DFT results

Crystal; Space group; Case; expt.; Functional; Remark; Result
Cr2Ru3Si; P63/mmc; -; -; PBE; -; maximum spin magnetic moment on a single atom 1.980 Bohr magnetons
hexagonal NaS; P-62m; pressurized to 6 GPa; NaS (α, Na2O2 type, P-62m) at ambient pressure: density = 2.01 g/cm³; r²SCAN; -; "density ρ 2.383 g/cm3; mean nearest-neighbour distance 2.420 angstrom; minimum nearest-neighbour distance for Na 2.698 angstrom"
tetragonal ordered CdS0.5Te0.5; P-4m2; -; -; GW (G0W0 from PBE); -; computed direct band gap 1.104 eV
orthorhombic Sr2PdO3; Immm; +1% strain applied along the [001] axis; unstrained Sr2PdO3 (Immm): volume = 15.10 Å³/atom (diffraction); r²SCAN; -; cell volume per atom 15.2 Å3/atom
HfZr3O8; Pmm2; +0.8% biaxial strain in the (100) plane; -; PBEsol; -; electron band mass 0.80 m_0
zinc-blende MgS; -; -0.75% strain applied along the [111] axis; unstrained MgS (Fm-3m): volume = 17.61 Å³/atom (diffraction); r²SCAN; -; cell volume per atom 22.6 Å3/atom
wurtzite AlN; P63mc; +2.4% biaxial strain in the (0001) plane; unstrained AlN (wurtzite, P63mc): static permittivity = 8.5 (300 K); PBEsol; -; static dielectric constant 9.2
trigonal ordered Ga0.5Al0.5N; P3m1; P3m1 atomic arrangement with 50% mixed pairs; -; PBE+D4; -; computed bandgap 2.74 eV
orthorhombic ordered Hf0.5Zr0.5O2; Cmmm; pressurized to 12 GPa; -; GW (G0W0 from LDA); -; computed direct band gap 5.657 eV
Au3CuSn4; P2/m; -3% uniaxial strain along [001], other dimensions held; -; LDA; -; "density of electronic states g(E) within roughly 0.2 eV on either side of the Fermi level 0.308 states/eV per atom; E(ε) − E(0) 8.685 meV/atom; applied uniaxial stress (σ > 0 for tension) -4.709 GPa"
monoclinic ordered W0.75Mo0.25; P2/m; -; -; PBEsol; -; "density of electronic states g(E) within roughly 0.2 eV on either side of the Fermi level 0.471 states/eV per atom; mean magnitude of the group velocity on the Fermi surface 7.547 10⁵ m/s"
tetragonal LaYCu2Sb4; P4mm; -; -; revPBE; doubtful: it includes the strain energy of another functional's geometry; E_f -0.64 eV/atom